Calculations on hexagonal Ru₂Ta (space group P6₃/mmc) with r²SCAN+SOC yield a V/N of 15.0 Å³/atom.

With r²SCAN+rVV10, we obtain for orthorhombic AlN₇Sc₆ (space group Immm) (biaxial ε_∥ = -0.8%, (001) plane) a V/N of 10.8 Å³/atom.

Calculations on tetragonal Al₄CN₂O (space group I4̄2m) with DFT-PBEsol yield a V/N of 10.9 Å³/atom.

With DFT-PBEsol, we obtain for cubic AgInPdZn (space group F4̄3m) a V/N of 16.3 Å³/atom.

Experimentally, InRh (Pm-3m) has a volume of 16.32 Å³/atom (diffraction). With DFT (LDA), we obtain for CsCl-type InRh a V/N of 15.9 Å³/atom.

With DFT-PBEsol, we obtain for orthorhombic Ba₄Ga₃In₃Si₂ (space group Imm2) a V/N of 29.5 Å³/atom.

Calculations on HfSn4S6Se4 (space group P3m1) (+1.5% biaxial strain in the (0001) plane) with rVV10 yield a V/N of 25.1 Å³/atom.

Calculations on trigonal In₃Pd₂ (space group P3̄m1) (uniaxial strain ε = +2.4% along [0001]) with BLYP yield a V/N of 23.0 Å³/atom.

Calculations on LaInAl (space group P63/mmc) with PET-OMat-S (machine-learned potential) yield a V/N of 26.3 Å³/atom.

Calculations on trigonal C₄MoSi₂V (space group P3m1) with DFT (LDA) yield a V/N of 10.8 Å³/atom.

Calculations on orthorhombic MgPb₂SSe₂ (space group Cmc2₁) with PET-MAD-S 1.6 (machine-learned potential) yield a V/N of 27.6 Å³/atom.

With DFT-HSE06, we obtain for monoclinic AlCaIr₂Y (space group C2) a V/N of 20.1 Å³/atom.